Simulation summary

According to optPBE-vdW, NbWCo₁₀Pt₂Al₂ [No. 44] has a near-Fermi-level density of states (DOS, window half-width ≈ 0.4 eV) of 1.136 states/eV per atom, a DOS spin polarization near EF of -35.69 % and a largest atomic spin magnetic moment of 1.193 μ_B. At the DFT (PBEsol) level, V_W⁰ (site 3 of 3) in ordered W₀.₇₅Mo₀.₂₅ [No. 139] (32-atom cell, W-rich growth conditions) shows a defect formation enthalpy ΔHf of 3.6 eV. At the HSE06 hybrid DFT level, a (101)-oriented La₄YAu₅ surface [No. 123] (14.4 Å slab) (remark: doubtful: it includes the strain energy of another functional's geometry) shows an E_surf of 1.0 J/m^2. At the HSE12s level, Ga substituting for Ta in B-Ta2O5 [C2/c] (8.33% Ga) shows a calculated largest eigenvalue gap in the neighborhood of the Fermi level of 2.697 eV, a calculated occupied-unoccupied gap of 2.697 eV, a net spin magnetic moment per cell of 2 μ_B and a largest atomic spin magnetic moment of 0.755 μ_B. Experimentally, Ta2O5 (phase not stated) has a band gap of 4.0 eV (n-type). According to mBEEF, the (001) surface of Hf6Fe5Ni [Immm] (6.6 Å film) has a calculated bandgap of 0.0 eV. According to optB88-vdW, a (101)-oriented film of TaRu₃Ge₂ (about 11 Å thick, orientation given in the ordered crystal's axes, with platinum in place of the outermost ruthenium) has a near-Fermi-level density of states (DOS, window half-width ≈ 0.2 eV) of 0.501 states/eV per atom. According to r2SCAN meta-GGA, Fe₂PdB₂ [No. 127] has an atomic volume of 10 Å³ per atom. At the HSEsol level, a (100)-oriented ordered Cd₀.₂₅Zn₀.₇₅O surface [No. 121] (11.7 Å slab) shows a calculated direct band gap of 1.303 eV. In the lab, Cd0.25Zn0.75O (alloy, P63mc) shows a band gap of 2.46 eV (film, near-band-edge luminescence).